Computed values

Q: What does DFT-PBEsol give for Cs2HISe (space group P21/m)?
A: The cell volume per atom is 41.6 A^3/atom.

Task: estimate the DFT-PBEsol result for MgPd3Zr2 (space group P4/mmm).
Answer: cell volume per atom 17.3 A^3/atom

Task: estimate the DFT-PBEsol result for N2TiV2Zr (space group Pm).
Answer: DOS near EF (about ±0.2 eV) 0.578 states/eV per atom, arithmetic mean of the Voigt and Reuss shear moduli 110.8 GPa, E_Hill 284.6 GPa, ħω_p (directional average) 2.618 eV, ρ0λ averaged over transport directions 17.72 10⁻¹⁶ Ω m² and ν (Hill average) 0.285

Task: estimate the MS-PBEl result for NbAu2 (space group P6/mmm) (at 12 GPa).
Answer: cell volume per atom 16.0 A^3/atom
In the lab, NbAu2 (P6/mmm) at ambient pressure shows a volume of 16.89 Å³/atom (diffraction).